r2SCAN meta-GGA run on Cd2MnO3 (cadmium manganese oxide) (P63mc) (remark: not the ground state; doubtful: two programs disagree under PBEsol) finished: highest spin magnetic moment among all atomic sites = 4.130 μ_B
LDA+U run on Ni4SnSiO8 (F-43m), at 2 GPa finished: highest spin magnetic moment among all atomic sites = 1.738 μ_B
HSE06 hybrid DFT run on Sr6AlFeO2 (strontium aluminum iron oxide) (Fm-3m), uniaxial [111] strain of -1% finished: highest spin magnetic moment among all atomic sites = 2.964 μ_B
DFT-LDA run on Mn2OSe (I-42d) (remark: not the ground state) finished: highest spin magnetic moment among all atomic sites = 4.781 μ_B
optB88-vdW run on CaRuO4 (calcium ruthenium oxide) (I41/a), -0.5% biaxial strain parallel to (001) finished: highest spin magnetic moment among all atomic sites = 0.966 μ_B
TASK run on Ni2SiO4 (Fd-3m), -1.5% biaxial strain parallel to (111) finished: highest spin magnetic moment among all atomic sites = 1.674 μ_B; vs experiment: unstrained Ni2SiO4 (Pnma): ordered moment = 2.03 μB (for Ni, 2 K, neutron powder diffraction)
DFT (PBEsol) run on NaRuF6 (sodium ruthenium fluoride) (R-3), -0.5% biaxial strain parallel to (0001) (remark: doubtful: it relaxed to a cell whose proportions differ from the given one's by over 8%) finished: highest spin magnetic moment among all atomic sites = 1.723 μ_B, strain energy = 0.019 meV/atom, half-trace of the in-plane stress tensor (compression negative) = -0.023 GPa
PBE0 run on RuAuF6 (ruthenium gold fluoride) (R-3) (remark: not the ground state) finished: highest spin magnetic moment among all atomic sites = 2.248 μ_B
LDA+U+SOC run on CrCl3 (chromium chloride) (R-3c), in the MoCl3 lattice finished: highest spin magnetic moment among all atomic sites = 3.051 μ_B, maximum absolute local orbital moment = 0.037 μ_B; vs experiment: unstrained CrCl3 (hexagonal): ordered moment = 2.7 μB (for Cr, neutron diffraction)
DFT-LDA run on Pb2MnI6 (lead manganese iodide) (P-31m) finished: highest spin magnetic moment among all atomic sites = 4.284 μ_B, G_VRH = 8.70 GPa, E_Hill = 22.84 GPa, elastic modulus C11 = 39.59 GPa, elastic modulus C12 = 15.73 GPa, elastic modulus C13 = 12.64 GPa
r2SCAN+rVV10 run on CoSnF6 (cobalt tin fluoride) (R-3) finished: highest spin magnetic moment among all atomic sites = 2.704 μ_B
r2SCAN meta-GGA run on CuFeI4 (I-4) (remark: not the ground state) finished: highest spin magnetic moment among all atomic sites = 3.731 μ_B
LAK run on ScFeO3 (Amm2) (remark: not the ground state) finished: highest spin magnetic moment among all atomic sites = 4.120 μ_B; vs experiment: ScFeO3 (R3c): ordered moment = 3.71 μB (for Fe, roughly, at 5 K)
BEEF-vdW run on BaMn2Bi2 (I4/mmm) finished: highest spin magnetic moment among all atomic sites = 3.971 μ_B; vs experiment: ordered moment = 3.83 μB (ThCr2Si2-type, single crystal, for Mn, 4 K, single-crystal neutron diffraction)
HSE06 hybrid DFT run on CsNdO2 (R-3m), at 2 GPa finished: highest spin magnetic moment among all atomic sites = 2.837 μ_B
r2SCANh run on MoFr2OI5 (I4mm), uniaxial [110] strain of -4.5% (remark: not the ground state) finished: highest spin magnetic moment among all atomic sites = 0.473 μ_B, strain energy = 2.542 meV/atom, uniaxial stress σ (positive in tension) = -0.390 GPa
HSE06 hybrid DFT run on CaReF6 (R-3), +1% biaxial strain in the (11-20) plane finished: highest spin magnetic moment among all atomic sites = 1.810 μ_B, strain energy = 0.044 meV/atom, half-trace of the in-plane stress tensor (compression negative) = 0.632 GPa
HSE06 hybrid DFT run on Cr3Al (Fm-3m) (remark: doubtful) finished: highest spin magnetic moment among all atomic sites = 3.315 μ_B
r2SCAN meta-GGA run on CsNdS2 (cesium neodymium sulfide) (P63/mmc) finished: highest spin magnetic moment among all atomic sites = 3.011 μ_B
PBEsol+U run on LiLa2FeO6 (R-3) (remark: not the ground state) finished: highest spin magnetic moment among all atomic sites = 2.819 μ_B
HSE06 hybrid DFT run on ZnCrF6 (zinc chromium fluoride) (R-3), uniaxial [0001] strain of +2.4% finished: highest spin magnetic moment among all atomic sites = 1.737 μ_B, strain energy = 1.471 meV/atom, uniaxial stress σ (positive in tension) = 1.572 GPa
HISS run on MoVSe4 (molybdenum vanadium selenide) (P-6m2), in the MoVS4 lattice finished: highest spin magnetic moment among all atomic sites = 1.309 μ_B
r2SCAN+SOC run on KNdSe2 (potassium neodymium selenide) (R-3m) finished: highest spin magnetic moment among all atomic sites = 2.682 μ_B, maximum absolute local orbital moment = 0.578 μ_B
PBEsol+SOC run on TiNbF6 (titanium niobium fluoride) (Fm-3m) (remark: doubtful: a missing or small moment may come from starting with too little spin, or none) finished: highest spin magnetic moment among all atomic sites = 0.374 μ_B
WC run on Fe2P2O7 (C2/m) finished: highest spin magnetic moment among all atomic sites = 3.656 μ_B
r2SCAN+rVV10 run on CrSbF6 (R-3), +4.5% shear strain between [1-100] and [0001] finished: highest spin magnetic moment among all atomic sites = 2.563 μ_B
TASK run on Cs2MoF5 (P4/mmm) (remark: not the ground state) finished: highest spin magnetic moment among all atomic sites = 2.683 μ_B
HSE06+D3(BJ) run on CuAgS4O10 (P-1), on the lattice of CuAgSe4O10 finished: highest spin magnetic moment among all atomic sites = 0.705 μ_B
PBEsol+SOC run on FeNaCs2Cl6 double perovskite finished: highest spin magnetic moment among all atomic sites = 3.865 μ_B, maximum absolute local orbital moment = 0.034 μ_B; vs experiment: ordered moment = 3.4 μB (for Fe, 1.5 K, neutron powder diffraction)
HSE06 hybrid DFT run on FeNiF6 (iron nickel fluoride) (R-3) finished: highest spin magnetic moment among all atomic sites = 4.281 μ_B
WC run on Mn2SrNAs (Cmcm), in the CaMn2NAs lattice finished: highest spin magnetic moment among all atomic sites = 2.284 μ_B
mBJ run on CrAlH6 (chromium aluminum hydride) (R-3) finished: highest spin magnetic moment among all atomic sites = 2.897 μ_B